DFT results

According to LAK, tetragonal LaLiMo2O8 (I-4) (remark: doubtful) has a hole mass (harmonic mean over directions) of 2.264 m_e.

According to LDA (VWN), trigonal N2TaV (P3m1) has a density of states within about 0.4 eV of the Fermi level of 0.572 states/eV per atom.

According to GFN1-xTB (tight binding), InGa3O6 (R3) (-2.4% biaxial strain in the (0001) plane, other dimensions held) has an energy relative to the unstrained cell of 13.91 meV/atom and a mean in-plane stress, positive in tension of -8.799 GPa.

According to PBE0@PBE, orthorhombic Cl8NbSb (Cmmm) has a calculated band gap of 2.54 eV.

According to DFT-PBEsol, monoclinic CrO2Pt (C2/m) has a formation energy of -1.38 eV/atom.

At the DFT (LDA) level, SnGeTe2 (P4/mmm) shows an energy relative to the R-3m order of 24.93 meV/atom.

According to DFT (LDA), cubic tungsten trioxide (Pm-3m) (uniaxial [001] strain of +1%) has a calculated smallest direct gap of 1.531 eV. In the lab, unstrained WO3 (P21/c) shows a smallest direct gap of 3.5 eV (direct optical gap, photoelectrochemical).

According to DFT-PBEsol, orthorhombic lead scandium niobate (Amm2) (+1.5% strain along the [100] axis, no transverse cell relaxation) has a mean distance to the nearest neighbour of 2.034 Å, a shortest distance from Nb to its first shell of neighbours of 1.863 Å and a longest distance from Nb to its first shell of neighbours of 1.970 Å.

According to PET-OMAD-S (machine-learned potential), orthorhombic ordered CdS0.5Se0.25Te0.25 (Cmmm) (remark: without LO-TO splitting) has a highest zone-center phonon of 196 cm-1.

According to DFT-PBE, CrNbN2 (R-3m) (remark: doubtful: it includes the strain energy of another functional's geometry) has a formation energy of -0.69 eV/atom.

At the PBE+D3(BJ) level, rhombohedral ordered Ga0.5Al1.5O3 (R3) shows a calculated band gap of 4.79 eV. Experiment gives Ga0.5Al1.5O3 (alloy, R-3c) a band gap of 7.88 eV (film, XPS energy-loss onset).

At the PBE0@PBE level, a two-dimensional crystal of Ga5InTe6 (both in-plane lattice constants changed by +2.4%) shows an electron affinity of 3.26 eV.